rev-vdW-DF2 gives hexagonal CaCuP (P63/mmc) (under uniaxial strain of -1.5% in the [0001] direction) a computed energy band gap of 0.00 eV. In the lab, CaCuP (hexagonal, planar Cu-P sheets, P63/mmc) shows a band gap of 0.9 eV (film, optical transmission and reflection).
PBE gives an isolated sheet of GeBi2Te4 (uniaxial strain of +2% parallel to the shortest primitive vector) a computed energy band gap of 0.22 eV.
HSE06@PBE gives tetragonal HgBr2 (P42/nmc) (-3% (001) biaxial strain, out-of-plane dimension fixed) a computed energy band gap of 2.32 eV. Experimentally, unstrained HgBr2 (Cmc21) has a band gap of 3.6 eV (diffuse reflectance).
HSE06@PBE gives an isolated sheet of BiSb3Se3Te3 a computed energy band gap of 0.93 eV.